Calculated properties

## FePt2Ni (P4/mmm, No. 123)
LDA results
remark: not the ground state
lattice constant a: 3.788 Å
lattice constant c: 3.591 Å
density: 16.27 g/cm³
mean distance to the nearest neighbour: 2.609 Å
measured: a = 3.871, c = 3.635 Å (ferronickelplatinum), density 15.39 g/cm³ (ferronickelplatinum, calculated from X-ray cell)

## Mn3O2F4 (P42/mnm)
PBE+U results
lattice constant a: 4.879 Å
lattice constant c: 9.413 Å

## W4Se5Te3 (Cm, No. 8)
PBE+D3(BJ) results
lattice constant a: 27.04 Å
lattice constant b: 3.359 Å
lattice constant c: 5.813 Å
density: 9.744 g/cm³
mean distance to the nearest neighbour: 2.583 Å
β of the conventional cell: 102.4 °

## nickel bromide (R-3m, No. 166), pressure: 3 GPa
rev-vdW-DF2 results
lattice constant a: 3.587 Å
lattice constant c: 17.23 Å
density: 5.671 g/cm³
mean distance to the nearest neighbour: 2.503 Å
mean distance from the Br site to its 3 nearest neighbours: 2.503 Å
measured: NiBr2 (CdCl2 type, R-3m) at ambient pressure: a = 3.715 Å; NiBr2 (R-3m) at ambient pressure: density 5.1 g/cm³

## Mg2SSe (P4/mmm, No. 123)
PBEsol results
lattice constant a: 3.762 Å
lattice constant c: 5.315 Å
density: 3.524 g/cm³
mean distance to the nearest neighbour: 2.658 Å
shortest distance from Se to its first shell of neighbours: 2.658 Å
longest distance from Se to its first shell of neighbours: 2.660 Å

## quartz-type germanium dioxide, pressure: 3 GPa
PBEsol results
lattice constant a: 4.835 Å
lattice constant c: 5.626 Å
density: 4.576 g/cm³
change in volume: -7.062 %
measured: GeO2 (hexagonal, P3121) at ambient pressure: a = 4.986, c = 5.647 Å; GeO2 (α-quartz type, P3121) at ambient pressure: density 4.228 g/cm³ (298 K)

## Zr2SeTe3 (P3m1, No. 156), ε_[1-100] = -1.2%, uniaxial
rVV10 results
lattice constant a: 3.882 Å
lattice constant c: 27.53 Å
density: 5.909 g/cm³
mean distance to the nearest neighbour: 2.874 Å
shortest distance from Zr to its first shell of neighbours: 2.732 Å
longest distance from Zr to its first shell of neighbours: 2.989 Å

## CoCuSb6 (Pmn21), +1.5% uniaxial strain along [010]
PBE+D3(BJ) results
lattice constant a: 4.019 Å
lattice constant b: 8.358 Å
lattice constant c: 10.73 Å
density: 7.863 g/cm³
mean distance to the nearest neighbour: 2.632 Å
shortest distance from Co to its first shell of neighbours: 2.596 Å

## CuFeVO4 (C2221)
PBE+U results
lattice constant a: 8.108 Å
lattice constant b: 8.906 Å
lattice constant c: 8.819 Å

## CuIn4GaS8 (F-43m), +1% biaxial strain in the (111) plane
PBE results
lattice constant a: 10.74 Å
density: 4.546 g/cm³
mean distance to the nearest neighbour: 2.442 Å
shortest distance from Cu to its first shell of neighbours: 2.346 Å
longest distance from Cu to its first shell of neighbours: 2.363 Å
strain normal to the (111) plane: -0.707 %

## BiNbSe4 (Cmmm, No. 65)
PBEsol results
lattice constant a: 9.288 Å
lattice constant b: 9.352 Å
lattice constant c: 3.793 Å
density: 6.227 g/cm³
mean distance to the nearest neighbour: 2.601 Å

## LaNiSnH2 (P6_3/mmc, No. 194), ε_[0001] = +1.5%, uniaxial
PBE results
lattice constant a: 4.430 Å
lattice constant c: 8.862 Å
density: 7.019 g/cm³
mean distance to the nearest neighbour: 1.998 Å
shortest distance from H to its first shell of neighbours: 1.601 Å
longest distance from H to its first shell of neighbours: 1.601 Å

## Rb2GeSnIBr5 (Pmmm, No. 47)
PBEsol results
lattice constant a: 5.601 Å
lattice constant b: 5.769 Å
lattice constant c: 11.18 Å
density: 4.085 g/cm³
mean distance to the nearest neighbour: 3.021 Å

## HfNb2MoN4 (Cm, No. 8)
PBE results
lattice constant a: 12.30 Å
lattice constant b: 2.989 Å
lattice constant c: 5.168 Å
density: 9.944 g/cm³
mean distance to the nearest neighbour: 2.190 Å
β of the conventional cell: 114.8 °

## L21 MnPd2Sb
PBEsol results
lattice constant a: 6.367 Å
density: 10.03 g/cm³
mean distance to the nearest neighbour: 2.757 Å
measured: a = 6.42 Å (L2_1 Heusler)

## CuCo5O6 (P3m1, No. 156), pressure: 8 GPa
PBE results
lattice constant a: 3.111 Å
lattice constant c: 15.66 Å
density: 5.745 g/cm³
mean distance to the nearest neighbour: 1.908 Å
mean distance from the Cu site to its 4 nearest neighbours: 1.960 Å

## Ti2ZrNbGe2Si6 (C222, No. 21), +0.8% isotropic strain within the (010) plane
PBEsol results
lattice constant a: 4.937 Å
lattice constant b: 8.670 Å
lattice constant c: 8.494 Å
density: 5.422 g/cm³
mean distance to the nearest neighbour: 2.582 Å
shortest distance from Nb to its first shell of neighbours: 2.603 Å

## SiGe5N8 (Pm, No. 6), ε_[001] = +1.5%, uniaxial
r2SCAN results
lattice constant a: 7.958 Å
lattice constant b: 3.047 Å
lattice constant c: 8.100 Å
density: 4.937 g/cm³
mean distance to the nearest neighbour: 1.808 Å
shortest distance from N to its first shell of neighbours: 1.740 Å

## Mg6Cu16Si7-type Mn6Ni16Ge7
PBE results
lattice constant a: 11.32 Å
measured: a = 11.41 Å (Mg6Cu16Si7 type, x-ray diffraction)

## Hf3Zr2C5 (C2/m, No. 12), ε_[001] = +0.8%, uniaxial
PBE results
lattice constant a: 10.96 Å
lattice constant b: 3.300 Å
lattice constant c: 8.156 Å
density: 10.09 g/cm³
mean distance to the nearest neighbour: 2.332 Å
shortest distance from C to its first shell of neighbours: 2.328 Å

## ZnC2Se2 (Pc, No. 7), +1.2% isotropic strain within the (010) plane
PBEsol results
lattice constant a: 5.293 Å
lattice constant b: 4.370 Å
lattice constant c: 6.923 Å
density: 5.369 g/cm³
mean distance to the nearest neighbour: 1.813 Å
shortest distance from Zn to its first shell of neighbours: 2.116 Å

## Ba2NbTiO6 (P4/mmm, No. 123), -1% isotropic strain within the (110) plane
PBEsol results
lattice constant a: 4.032 Å
lattice constant c: 7.986 Å
density: 6.543 g/cm³
mean distance to the nearest neighbour: 2.161 Å
shortest distance from Ti to its first shell of neighbours: 1.992 Å
longest distance from Ti to its first shell of neighbours: 2.016 Å

## In4As3Sb (Amm2, No. 38), -1.5% isotropic strain within the (001) plane
PBEsol results
lattice constant a: 4.318 Å
lattice constant b: 8.645 Å
lattice constant c: 12.60 Å
density: 5.687 g/cm³
mean distance to the nearest neighbour: 2.649 Å
shortest distance from As to its first shell of neighbours: 2.616 Å

## Cd5S2SeTe2 (R3m, No. 160), ε_[0001] = -1.5%, uniaxial
r2SCAN results
lattice constant a: 4.402 Å
lattice constant c: 53.02 Å
density: 5.377 g/cm³
mean distance to the nearest neighbour: 2.620 Å
shortest distance from Cd to its first shell of neighbours: 2.529 Å
longest distance from Cd to its first shell of neighbours: 2.821 Å

## WMoO5 (Amm2, No. 38), -0.5% isotropic strain within the (100) plane
PBE results
lattice constant a: 3.813 Å
lattice constant b: 3.759 Å
lattice constant c: 13.01 Å
density: 6.407 g/cm³
mean distance to the nearest neighbour: 1.906 Å
shortest distance from Mo to its first shell of neighbours: 1.896 Å

## KAs4O6I (P6/mmm, No. 191)
PBEsol results
lattice constant a: 5.285 Å
lattice constant c: 9.144 Å
density: 4.216 g/cm³
mean distance to the nearest neighbour: 2.076 Å
measured: a = 5.281, c = 9.169 Å (X-ray diffraction)

## Pb2RuMnO6 (I4/m, No. 87)
PBE+U results
lattice constant a: 5.450 Å
lattice constant c: 8.588 Å

## HfW3Mo2N6 (P-3m1, No. 164), pressure: 8 GPa
PBEsol results
lattice constant a: 2.833 Å
lattice constant c: 17.13 Å
density: 14.03 g/cm³
mean distance to the nearest neighbour: 2.160 Å
shortest distance from Mo to its first shell of neighbours: 2.158 Å
longest distance from Mo to its first shell of neighbours: 2.163 Å

## HfTi2Mo3N6 (P3m1, No. 156)
PBE results
lattice constant a: 3.048 Å
lattice constant c: 15.26 Å
density: 8.739 g/cm³
mean distance to the nearest neighbour: 2.149 Å

## Mo4S4SeTe3 (P3m1), +0.5% biaxial strain in the (0001) plane
rev-vdW-DF2 results
lattice constant a: 3.337 Å
lattice constant c: 26.08 Å
density: 6.430 g/cm³
mean distance to the nearest neighbour: 2.514 Å
shortest distance from S to its first shell of neighbours: 2.428 Å
longest distance from S to its first shell of neighbours: 2.441 Å

## Mn3Sn3SiO8 (Cmc2_1, No. 36)
PBE+U results
lattice constant a: 7.309 Å
lattice constant b: 12.43 Å
lattice constant c: 13.02 Å

## orthorhombic TiNiSi (Pnma, No. 62), +1.5% isotropic strain within the (100) plane
PBE results
lattice constant a: 6.090 Å
lattice constant b: 3.719 Å
lattice constant c: 7.135 Å
density: 5.534 g/cm³
mean distance to the nearest neighbour: 2.423 Å
shortest distance from Ni to its first shell of neighbours: 2.335 Å
measured: TiNiSi (Pnma): a = 6.139 Å (powder, Guinier X-ray diffraction, on the paper's own axes)